First-principles data

[PBE] Cd3HgMg2Te6 [Cm, no. 8], (100)-plane biaxial strain: +2%: calculated energy band gap = 0.68 eV
[HSE06] HfSSe [P2/m, no. 10]: calculated energy band gap = 1.17 eV
[HSE03] HLi2N [R3m, no. 160]: calculated energy band gap = 3.79 eV
[PBEsol] GeSb2SeTe3, sheet, -1% uniaxial strain along a shortest lattice vector: calculated energy band gap = 0.61 eV
[PBE] O6PbSc2Sn [Pmm2, no. 25]: calculated energy band gap = 0.98 eV
[PBEsol] GaInN2 [R3m, no. 160]: calculated energy band gap = 0.18 eV; vs experimental value: In0.5Ga0.5N (alloy, wurtzite, P63mc): band gap = 1.75 eV (film, 295 K, optical absorption)
[HSEsol] tetragonal LaOCl [P4/nmm]: calculated energy band gap = 5.67 eV
[PBE] O4SiTi [C2, no. 5], (001)-plane biaxial strain: +1.5%: calculated energy band gap = 3.71 eV
[HSE06@PBE] HfO8Zr3 [Amm2, no. 38], -3% biaxial strain parallel to (001), zero out-of-plane strain: calculated energy band gap = 6.34 eV
[r2SCAN+rVV10] FeZnO2 [P4mm] (remark: doubtful: it relaxed to a cell whose proportions differ from the given one's by over 8%): calculated energy band gap = 0.00 eV
[GLLB-SC] MgO6Zn5 [P-4m2, no. 115]: calculated energy band gap = 2.62 eV
[LDA] As4In6PSb [P3m1, no. 156], -1.2% [0001] uniaxial strain: calculated energy band gap = 0.00 eV
[HSE06@PBE] Ga2InN3 [P-3m1, no. 164], +2% [11-20] uniaxial strain: calculated energy band gap = 1.11 eV
[PBE0] As4Si3 [P-43m, no. 215]: calculated energy band gap = 1.66 eV
[HSE06] AuO7SbV2 [C2, no. 5], (001)-plane biaxial strain: +3%: calculated energy band gap = 2.96 eV
[r2SCAN] Ir2TiZn [Fm-3m, no. 225]: calculated energy band gap = 0.00 eV
[PBEsol] GeSi [Cm, no. 8], -1.2% [010] uniaxial strain: calculated energy band gap = 0.25 eV; vs experimental value: Si0.5Ge0.5 (alloy, amorphous): optical gap = 1.43 eV (film, hydrogenated a-Si,Ge:H, about 50 at.% Ge, magnetron sputtered, Tauc plot)
[PBEsol] C5W3Zr3 [Cm, no. 8]: calculated energy band gap = 0.00 eV
[PBE] W3MoO12 [Pmm2], -1.2% uniaxial strain along [010]: calculated energy band gap = 0.36 eV
[PBEsol] Ag3Bi2In3 [Pm, no. 6], (001)-plane biaxial strain: -2%: calculated energy band gap = 0.00 eV
[HSE06] PtSe6Zr2, sheet: calculated energy band gap = 1.22 eV
[HSE06@PBE] GaSbSe3, sheet: calculated energy band gap = 0.78 eV
[B3LYP] InN2Y [Cmmm, no. 65]: calculated energy band gap = 2.15 eV
[PBEsol] FeMnNi [Imm2, no. 44], (001)-plane biaxial strain: +1.2% (remark: doubtful): calculated energy band gap = 0.00 eV
[r2SCAN+D3(BJ)] gray selenium (Se), -0.8% [11-20] uniaxial strain: calculated energy band gap = 0.61 eV; vs experimental value: unstrained Se (P3121): band gap = 1.8 eV (298 K)
[PBE] AuF6K2W [Fm-3m, no. 225] (remark: doubtful: a missing or small moment may come from starting with too little spin, or none): calculated energy band gap = 0.00 eV
[PBE] Sn2SSe, sheet: calculated energy band gap = 1.18 eV
[PBEsol] NaInTe2 [I4/mcm]: calculated energy band gap = 0.56 eV
[PBEsol] HfWCo [Fmmm], +1.5% biaxial strain in the (100) plane: calculated energy band gap = 0.00 eV
[HSE06] In4P2AsSb [P-42m]: calculated energy band gap = 0.16 eV
[PBE] InGaP2 [Pmn21]: calculated energy band gap = 0.98 eV; vs experimental value: InGaP2 (phase not stated): band gap = 1.83 eV (p-type)
[HSE06@PBE] KLaO6Sn2 [P4/mmm, no. 123], (001)-plane biaxial strain: +3%: calculated energy band gap = 2.66 eV